Formula; Space group; System; Functional; Average volume per atom [Å³/atom]; measured
ordered Ge₀.₂₅Si₀.₇₅O₂; Cmmm; -; SevenNet-l3i5+D3(BJ) (machine-learned potential); 8.2; -
fluorite cadmium fluoride; Fm3̄m; -; DFT-LDA; 12.5; volume 13.03 Å³/atom (diffraction)
BiPd; P63/mmc; +1.6% uniaxial strain along [1-100]; PW91; 23.7; unstrained BiPd (P63/mmc): volume 22.04 Å³/atom (diffraction)
intermetallic LaYRu₆Sn₄; P6/mmm; -; BLYP; 21.2; -
β-TiPt; -; -; r2SCAN meta-GGA; 15.8; volume 16.26 Å³/atom (diffraction)
Sb₂Se₂Te; R3m; -; PBE+D3(BJ); 27.9; volume 28.79 Å³/atom (diffraction)
intermetallic Ag₂AuSn; Pmmn; -; DFT (PBEsol); 18.3; -
ordered Mg₀.₂₅Zn₀.₇₅Se; Cm; -; DFT (PBE); 24.5; -
ordered MgS₀.₅Se₀.₅; R3m; -; DFT (PBE); 24.9; -
SiO2; P6222; -; DFT-LDA; 13.4; volume 13.23 Å³/atom (diffraction)
antimony selenide; C2/m; at p = 2 GPa; PET-OMat-S+D3(BJ) (machine-learned potential); 25.0; Sb2Se3 (Pnma) at ambient pressure: volume 27.09 Å³/atom (diffraction)
intermetallic TaNbTi₂Al₁₂; Pmmm; -; PET-OMat-S (machine-learned potential); 15.9; -